Computed values

Compound  Space group  Case  Functional  Remark  Result  observed
VNbCN  R3m  -1.6% biaxial strain in the (0001) plane  MACE-MPA-0 (machine-learned potential)  -  energy relative to the unstrained structure 6.445 meV atom⁻¹; average in-plane normal stress (+ tensile, − compressive) -6.472 GPa  -
Si2GeSn  P3m1, no. 156  +2% biaxial strain in the (0001) plane, other dimensions held  SevenNet-0 (machine-learned potential)  -  energy relative to the unstrained structure 7.942 meV atom⁻¹; average in-plane normal stress (+ tensile, − compressive) 2.440 GPa  -
B11 TiCu  -  -  SevenNet-l3i5 (machine-learned potential)  -  volume 14.4 Å³ per atom  volume 14.22 Å³/atom (diffraction)
GaAl2Sb3  P3m1, no. 156  -  PBE0@PBE  -  theoretical smallest direct gap 1.737 eV  -
Sc2InAlO6  P-6m2, no. 187  at 16 GPa  HSE  -  theoretical smallest direct gap 5.057 eV  -
Nb3MoS8  Cm, no. 8  +1.2% biaxial strain in the (100) plane  GGA-PBE  -  DOS within ~0.4 eV of EF 0.521 states/eV per atom  -
bismuth(III) telluride (Bi2Te3)  -  free-standing 2D crystal  PBE+D3(BJ)  -  VBM depth below vacuum 5.36 eV  -
TaMn2  P63/mmc  -3% biaxial strain in the (10-10) plane, other dimensions held  MACE-MPA-0 (machine-learned potential)  -  energy relative to the unstrained structure 37.89 meV atom⁻¹; average in-plane normal stress (+ tensile, − compressive) -17.16 GPa  -
Hf3SSe4Te  P3m1, no. 156  -  PBE+D3(BJ)  -  cell length a 3.714 Å; cell parameter along the c axis 18.45 Å; calculated density 7.617 g/cc; average nearest-neighbor distance 2.662 Å  -
Al4Te2SeS  P3m1, no. 156  -  HSEsol  -  theoretical bandgap 1.47 eV  -
alpha-stannous oxide  -  -2.25% biaxial strain in the (001) plane  TPSS  -  DOS within ~0.2 eV of EF 0.065 states/eV per atom  -
Al3InSb2As2  Pmm2, no. 25  -  GGA-PBEsol  without LO-TO splitting  highest-frequency Γ mode without LO–TO splitting 346 cm^-1  -
TiSnS4  -  free-standing 2D crystal, -2% biaxial strain in its plane  HSE  -  conduction band minimum below the vacuum level 6.10 eV  -
Pb2FeNbO6  P4/mmm  +1.5% biaxial strain in the (100) plane  r²SCAN  -  DOS within ~0.2 eV of EF 0.104 states/eV per atom; spin polarisation in the vicinity of the Fermi level -49.53 %; largest single-site spin moment (m_max) 4.061 Bohr magnetons  unstrained PbFe0.5Nb0.5O3 (alloy, rhombohedral perovskite, R3): ordered moment 0.8 μB (polycrystal, for Fe, 77 K, neutron diffraction)
ZrSn2SiO8  P3m1, no. 156  -  GGA-PBEsol  -  volume 25.7 Å³ per atom  -
PbMgSe2  P3m1, no. 156  -  GGA-PBE  -  me* 0.43 m_e  -